DFT results

monoclinic Sr4PdPt3As4 in C2 by MACE-MPA-0 (machine-learned potential) → volume per atom 23.8 Å3/atom
orthorhombic ordered Ta2W0.5Mo0.5 in Amm2 by r²SCAN+SOC → volume per atom 17.2 Å3/atom
orthorhombic ordered Ga0.5Al0.5As in Pmc21 by PBEsol → volume per atom 22.7 Å3/atom
monoclinic Cd3SSeTe in Cm by HSE06 → volume per atom 29.7 Å3/atom
orthorhombic HgZnSSe in Pmm2 by r²SCAN → volume per atom 24.2 Å3/atom
NaLi2YAs2 in P-3m1 by vdW-DF-C09 → volume per atom 18.7 Å3/atom
orthorhombic In5N2P2As in Imm2 by r²SCAN → volume per atom 21.5 Å3/atom
LaPdGe2Si in I4mm, +2% biaxial strain in the (100) plane by OFR2 → volume per atom 19.6 Å3/atom
hexagonal diamond elemental silicon in P63/mmc, under uniaxial strain of +1% in the [0001] direction by GFN1-xTB (tight binding) → volume per atom 22.2 Å3/atom [experiment: unstrained Si (Fd-3m): volume = 20.02 Å³/atom (298 K, diffraction)]
BaPdZn2Ga in Imm2, at 2 GPa by r²SCAN+SOC → volume per atom 21.0 Å3/atom
monoclinic CoNiCu4 in P2/m by HSE06 (remark: doubtful) → volume per atom 12.0 Å3/atom
HfTi3CN3 in Pm-3m by HSE03 → volume per atom 10.1 Å3/atom